Ag$_2$SnBiTe$_4$ (Cmmm, #65) by r2SCAN meta-GGA -> volume per atom 29.1 Å^3/atom
TiCoRhSi (Cmmm, #65), under biaxial strain of -1% in the (001) plane by r2SCAN meta-GGA -> volume per atom 12.4 Å^3/atom
Ba3Mg2Cu2Bi4 (P-3m1) by DFT-LDA -> volume per atom 30.0 Å^3/atom
WCu$_2$Al (P4/mmm, #123) by r2SCAN meta-GGA -> volume per atom 13.1 Å^3/atom
C6H15N3O7 (P21), at 1.5 GPa by rVV10 -> volume per atom 8.0 Å^3/atom [observed: C6H15N3O7 (P21) at ambient pressure: volume 8.63 Å³/atom (98 K, diffraction)]
Co$_6$RhNi (Pmm2, #25) by r2SCAN meta-GGA -> volume per atom 11.1 Å^3/atom
Y3NbO7 (Cmcm), +1.6% biaxial strain in the (001) plane by r2SCAN meta-GGA -> volume per atom 13.3 Å^3/atom
C2N2Se (Cmce) by r2SCAN+D3(BJ) -> volume per atom 20.4 Å^3/atom [observed: C2N2Se (Pbca): volume 18.94 Å³/atom (200 K, diffraction)]
Rb3NbTe4 (I-43m) by BEEF-vdW -> volume per atom 45.5 Å^3/atom
Sr$_2$IrRhZn$_4$ (Amm2, #38) by GGA-PBEsol -> volume per atom 20.7 Å^3/atom
Ga3PBi2 (P4/mmm) by PET-MAD-S 1.6 (machine-learned potential) -> volume per atom 22.5 Å^3/atom
B2 MnPd (Pm$\bar{3}$m, #221), under biaxial strain of -2.4% in the (001) plane by r2SCAN meta-GGA (remark: not the ground state) -> volume per atom 15.1 Å^3/atom [observed: unstrained MnPd (Pm-3m): volume 15.63 Å³/atom (diffraction)]
HfTiNi2Si2 (R3m), -0.5% biaxial strain in the (0001) plane by r2SCAN meta-GGA -> volume per atom 14.9 Å^3/atom
AuInS$_2$ (Pna2$_1$, #33) by PET-OMat-S (machine-learned potential) -> volume per atom 26.4 Å^3/atom
Mg$_3$Sn$_3$S$_2$Te$_4$ (P4mm, #99) by r2SCAN meta-GGA -> volume per atom 27.3 Å^3/atom
Nb$_2$CoIr (Pmn2$_1$, #31), under biaxial strain of -1.5% in the (010) plane by GGA-PBEsol -> volume per atom 14.9 Å^3/atom